CaZn15S16 (Pm, no. 6) | r2SCANh | calculated band gap: 3.43 eV
BiHf7Si7BO32 (Pmm2, no. 25), (010) facet | HSE06, as a correction to r2SCAN+rVV10 | HSE06 ionisation potential (IP): 8.81 eV | E_vac − E_CBM (HSE06, most stable face): 6.39 eV
HfAl2Ge (I4/mmm, no. 139), (112) facet | r2SCAN | workfunction: 4.31 eV
Cd14SnSe16 (Pma2, no. 28) | HSE06 | calculated band gap: 1.53 eV
zinc titanium nitride (Cm, no. 8), (11-1) facet | r2SCAN+rVV10 (remark: may be polar) | surface formation energy: 2.00 J m⁻²
tin sesquiselenide (C2/m, no. 12) | r2SCAN+rVV10 | E_form: -0.41 eV atom⁻¹
θ-TaN (P-6m2), no spin | r2SCAN | mean atomic volume: 10.8 A^3/atom [experiment: TaN (P-6m2): volume = 10.78 Å³/atom (diffraction)]
Sr3CuO2(O2)2 (P2_1/c, no. 14), (100) facet | r2SCAN+U | IP: 4.43 eV
Pt2SeS (P-4m2, no. 115) | HSE06 | mean atomic volume: 20.1 A^3/atom
SnBr2F2 (I4/mmm, no. 139) | rev-vdW-DF2 | mean atomic volume: 26.4 A^3/atom
CaMgSe2 (Fd-3m) | r2SCAN+rVV10 | B0: 60 GPa
YTiNb2S6 (P6_322, no. 182), (0001) facet | r2SCAN | workfunction: 2.28 eV
Y5Ge3C (P63/mcm) | r2SCAN | shear modulus: 37 GPa | Young's modulus: 97 GPa
Y2Ge3Te6 (C2/m, no. 12) | r2SCAN+rVV10 | E_form: -0.72 eV atom⁻¹
Ti3V2O9 (C2/c) | HSE06 | max. atomic moment: 1.45 μB | μ_0M_s: 0.00 T | magnetic energy difference ΔE = E_other − EFM (lowest-energy other order): -5 meV per magnetic atom
YBiS3 (Pnma) | r2SCAN+rVV10 | mean atomic volume: 25.0 A^3/atom